Computed values

When Y3Rh2LiIn3 intermetallic in P-62m is calculated with r2SCAN meta-GGA, the formation energy per atom is -0.74 eV/atom.

When the strontium lanthanum zirconium oxide SrLa2ZrO6 in R-3 is calculated with GGA-PBEsol, the volume is 15.8 Å³ per atom.

When HfZrTiN3 in Cm is calculated with optB88-vdW, the DOS near EF (about ±0.4 eV) is 0.356 states/eV per atom.

We ran GGA-PBEsol on AgINi2O6 in R3 (remark: not the ground state; doubtful: the run may have ended in a false, metastable or unconverged electronic or spin state) and found that its volume is 11.4 Å³ per atom.

When CuFe3Ni3 intermetallic in R3m is calculated with SevenNet-0 (machine-learned potential) (remark: without LO-TO splitting), the highest optical phonon frequency at Γ is 279 cm-1.

When Ag2BaS2SeSnTe in P1 is calculated with GGA-PBEsol, the volume is 27.0 Å³ per atom.

When TiNiSi-type CoGeMn is calculated with r2SCAN meta-GGA, the formation energy per atom is -0.26 eV/atom.

We ran DFT-LDA on the iridium antimonide IrSb in P63mc and found that its volume is 23.6 Å³ per atom.

We ran GGA-PBEsol on TiCoCu4 intermetallic in F-43m and found that its net magnetic moment μ is 0.05 μB/atom.

When copper(II) metasilicate in Pmma (-0.8% biaxial strain in the (001) plane) is calculated with PBE0 (remark: not the ground state), the calculated band gap is 4.51 eV. In the lab, unstrained CuSiO3 (dehydrated dioptase, R-3) shows a band gap of 3.52 eV (powder, 300 K, UV-VIS reflectance).

When LaCo in P63/mmc is calculated with GGA-PBEsol, the lattice parameter a is 4.663 Å, the unit cell dimension c is 4.564 Å, the density ρ is 7.644 g/cc, the mean nearest-neighbour (NN) spacing is 2.603 Å, the d_min(Co–first shell) is 2.282 Å and the distance from cobalt to the furthest atom in its first coordination sphere is 2.282 Å.

We ran GGA-PBEsol on the rubidium neodymium sulfide RbNdS2 in R-3m (+4.5% shear strain between [0001] and [11-20]) and found that its net magnetic moment μ is 0.75 μB/atom.